r²SCAN gives Ba2InO2N in Cmc21, #36 a volume of 19 Å³/atom. r²SCAN gives CuAl2O4 in I41/amd a volume of 9 Å³/atom. Measurements on CuAl2O4 (Fd-3m) find a volume of 9.33 Å³/atom (diffraction).